rock-salt ScP in Fm-3m by LDA → average volume per atom 17.6 Å3/atom; vs experiment: volume = 18.74 Å³/atom (diffraction)
rhombohedral PbY2CdO6 in R3 by GGA-PBEsol → Voigt–Reuss–Hill shear modulus 46.22 GPa, modulus of elasticity (Hill average) 124.1 GPa, single-crystal elastic constant C11 222.7 GPa, single-crystal elastic constant C12 129.8 GPa, single-crystal elastic constant C13 91.53 GPa